crystal & space group & case & observed & method & volume [Å³ per atom] \\
\hline
monoclinic Pd$_{5}$Cu$_{2}$ & C2/m & - & - & PET-OMat-S (machine-learned potential) & 14 \\
cubic Gd$_{12}$Ni$_{6}$In & Im$\bar{3}$ & - & - & PBE+U & 25 \\
orthorhombic Ni$_{3}$Cu$_{3}$Al$_{2}$ & Pmm2 & - & - & r²SCAN & 11 \\
tetragonal Y$_{4}$Ni$_{3}$O$_{10}$ & I4/mmm & - & - & PBE+U & 11 \\
monoclinic MgGeSn$_{2}$N$_{4}$ & C2 & - & - & MACE-MPA-0 (machine-learned potential) & 15 \\
cubic AuGa$_{2}$ & Fm$\bar{3}$m & - & volume = 18.57 Å³/atom (diffraction) & r²SCAN & 19 \\
trigonal InGa$_{5}$N$_{6}$ & P3m1 & +1.5% (0001) biaxial strain & - & GFN1-xTB (tight binding) & 14 \\
tetragonal CuYS$_{2}$ & I$\bar{4}$2d & - & CuYS2 (Pnma): volume = 21.06 Å³/atom (diffraction) & PET-MAD-S 1.6 (machine-learned potential) & 23 \\
YScPb & I4/mmm & -0.75% biaxial strain in the (001) plane & - & PET-OMAD-S (machine-learned potential) & 26 \\
rock-salt VC & Fm-3m & - & volume = 9.14 Å³/atom (diffraction) & MACE-MPA-0 (machine-learned potential) & 9 \\
cuprite-type Ag2O & Pn-3m & - & volume = 17.98 Å³/atom (diffraction) & rev-vdW-DF2 & 18 \\
rhombohedral TiMoN$_{2}$ & R$\bar{3}$m & - & - & PET-OMAD-S (machine-learned potential) & 10 \\
tetragonal ordered Cd$_{0.2}$Zn$_{0.8}$Te & I$\bar{4}$m2 & +0.5% (001) biaxial strain & - & GGA-PBE & 31 \\
monoclinic CoCuTe$_{3}$ & C2/m & +1% (001) biaxial strain & - & rev-vdW-DF2 & 22 \\
antiperovskite Ti$_{3}$AlN & - & +2% axial strain in the [110] direction & - & LDA & 13 \\
TaLi2 & Cmmm & - & - & MACE-MPA-0 (machine-learned potential) & 17 \\
PtNi3Ge4 & Pm & -0.5% biaxial strain in the (100) plane & - & GGA-PBE & 14 \\
tetragonal CrReS$_{6}$ & P4/m & external pressure of 10 GPa & - & GGA-PBEsol & 18 \\
1T-HfSe$_{2}$ & - & +1.5% (0001) biaxial strain & - & SevenNet-0+D3(BJ) (machine-learned potential) & 25 \\
cubic NiTi$_{2}$ & Fm$\bar{3}$m & - & NiTi2 (Fd-3m): volume = 15.11 Å³/atom (diffraction) & PET-MAD-S 1.6 (machine-learned potential) & 16 \\
TaIrTe4 & Pmn21 & -2% biaxial strain in the (001) plane & - & MACE-MPA-0+D3(BJ) (machine-learned potential) & 25 \\
tetragonal NbTeF$_{2}$ & P4/mmm & +2.4% (001) biaxial strain & - & MACE-MPA-0 (machine-learned potential) & 24 \\
Tl9Sb2AsS9 & P3m1 & +1% biaxial strain in the (11-20) plane & - & GGA-PBE & 30 \\
hexagonal Co$_{5}$Cu$_{3}$ & P$\bar{6}$m2 & -1.2% (0001) biaxial strain & - & GGA-PBE & 11 \\